Calculated properties

alpha-YSF (P4/nmm); GGA-PBEsol (remark: doubtful); ε_∞ (isotropic average): 6.070; zero-frequency electronic refractive index (directional average): 2.464
orthorhombic Ga3AsP2 (#36); B3LYP; calculated minimum direct band gap: 2.204 eV
orthorhombic MoAl2 (#65); HSE06; Debye temperature from elastic constants: 547.7 K
tetragonal BaZn (#123), on the lattice of BaMg; r2SCAN+D4; near-Fermi-level density of states (DOS, window half-width ≈ 0.2 eV): 0.853 states/eV per atom; mean Fermi velocity ⟨v_F⟩: 5.490 10⁵ m/s
tetragonal zinc tin phosphide (#115), -2% biaxial strain in the (001) plane; MACE-MPA-0 (machine-learned potential); strain energy: 5.984 meV/atom; direction-averaged in-plane stress σ_ip (positive for tension): -2.054 GPa
Li2MgI4 (C2/m); GGA-PBEsol; transverse sound velocity v_t of the polycrystalline aggregate: 1.283 km s⁻¹; Debye temperature from elastic constants: 134.5 K
Sc2GeSe4 (R-3m); LDA; formation energy per atom: -0.65 eV per atom
Sr2STe (P4/mmm); GGA-PBEsol; calculated minimum direct band gap: 1.729 eV
orthorhombic Sn2Mg2S3Se (#25); r²SCAN (remark: without LO-TO splitting); ω_max(Γ): 338 cm^-1
rhombohedral V2WC2 (#160); GGA-PBEsol; atomic volume: 10.4 Å3/atom
tetragonal ordered In0.5Ga0.5N (#115), at 10 GPa; HSE06; calculated VBM–CBM gap: 1.65 eV [experimental value: In0.5Ga0.5N (alloy, wurtzite, P63mc): band gap 1.75 eV (film, 295 K, optical absorption)]
delafossite silver aluminate (#166), +1.5% biaxial strain in the (10-10) plane; evGW0@PBEsol; calculated VBM–CBM gap: 2.48 eV [experimental value: unstrained AgAlO2 (R-3m): optical gap 3.6 eV (powder, diffuse reflectance)]